1. orthorhombic CaMgSe2 (Cmcm, no. 63), at the lattice parameters of CaMgS2: PBEsol computed electronic band gap 2.1 eV
2. orthorhombic CaFH3K2 (Immm, no. 71), +0.5% equibiaxial strain in (001): HSE06 computed electronic band gap 4.4 eV
3. hexagonal GaPdSr (P-6m2, no. 187): r2SCAN computed electronic band gap 0.0 eV
4. Ni2C (I4/mcm), at 8 GPa: PBEsol computed electronic band gap 0.0 eV
5. tetragonal Cl5Fr2NbSe (I4mm, no. 107), under uniaxial strain of +3% in the [001] direction, other dimensions fixed: r2SCAN+SOC computed electronic band gap 1.9 eV
6. hexagonal Rh (P63/mmc, no. 194), -2% equibiaxial strain in (0001): HSE06 computed electronic band gap 0.0 eV; vs experiment: unstrained Rh (Fm-3m): band gap = 0 eV (a metal, no gap)
7. hexagonal AlNSiZr (P63mc, no. 186), at the lattice parameters of AlTiSiN: PBEsol+SOC computed electronic band gap 0.0 eV
8. tetragonal IrNb (P4/mmm, no. 123), ε_biax = +1.6% in the (110) plane, all other strains zero: r2SCAN+SOC computed electronic band gap 0.0 eV; vs experiment: unstrained IrNb (phase not stated): band gap = 0 eV (a metal, no gap)
9. tetragonal CdCu2Se4Si (I-42m, no. 121): HSE06 computed electronic band gap 1.5 eV
10. tetragonal IrTa (P4/mmm, no. 123), under uniaxial strain of +1.5% in the [100] direction, other dimensions fixed: HSE06 computed electronic band gap 0.0 eV
11. tetragonal KRb3S2 (P-4m2, no. 115): BLYP computed electronic band gap 1.9 eV
12. rhombohedral Ba2BrP (R-3m, no. 166), at the lattice parameters of Ba2PCl: PBEsol computed electronic band gap 0.9 eV
13. orthorhombic Ga3N5Sc2 (Imm2, no. 44): vdW-DF-cx computed electronic band gap 2.5 eV
14. tetragonal PtScZn (I4mm, no. 107): HSE06 computed electronic band gap 0.0 eV
15. TaNbPd2 (P4/mmm): MS0 computed electronic band gap 0.0 eV
16. O2PdRh delafossite, -3% strain applied along the [11-20] axis: r2SCAN computed electronic band gap 0.0 eV; vs experiment: unstrained O2PdRh (R-3m): band gap = 0 eV (metallic, no gap)
17. tetragonal Al5Pt (I4/mcm, no. 140): HSEsol computed electronic band gap 0.0 eV
18. orthorhombic B2Ir2LaN (Fmmm, no. 69): HISS computed electronic band gap 0.0 eV
19. hexagonal AlBCr2 (P63/mmc, no. 194): HSE06 computed electronic band gap 0.0 eV
20. CrGa2O4 (P-3m1): rVV10+SOC computed electronic band gap 0.0 eV
21. rhombohedral CsO3RbSn2 (R-3m, no. 166), ε_biax = -2.4% in the (10-10) plane, all other strains zero: HISS computed electronic band gap 1.8 eV
22. tetragonal CuSiSr (I41md, no. 109): HSE06 computed electronic band gap 0.0 eV
23. zircon-type O4SiZr: HSE06 computed electronic band gap 6.4 eV; vs experiment: band gap = 6.5 eV (body-centred tetragonal, approximate experimental value)
24. orthorhombic Ag2AsS3 (Imm2, no. 44), -1.5% equibiaxial strain in (100): PBEsol computed electronic band gap 0.0 eV
25. monoclinic Al2As5BGaIn (Cm, no. 8): WC computed electronic band gap 0.7 eV
26. LiIn2AsTe2 (I-4m2): HSE06 computed electronic band gap 1.3 eV
27. Bi2O2Se (I4/mmm), +3% biaxial strain in the (110) plane: HSE06 computed electronic band gap 1.0 eV
28. cubic BaSi2 (P4332, no. 212), +1% strain applied along the [001] axis: GW (G₀W₀@r2SCAN) (remark: doubtful) computed electronic band gap 0.3 eV; vs experiment: unstrained BaSi2 (phase not stated): band gap = 1.3 eV (indirect, approximate)
29. orthorhombic O6ScSn2Ta (Amm2, no. 38): MS1 computed electronic band gap 2.5 eV
30. monoclinic I2Rb (C2/m, no. 12): r2SCAN computed electronic band gap 1.8 eV
31. monoclinic IrSnTe (P21/c, no. 14), at the lattice parameters of IrSnSe: HSE06 computed electronic band gap 0.6 eV
32. trigonal LiMgNaS2 (P3m1, no. 156): PBEsol+D3(BJ) computed electronic band gap 2.9 eV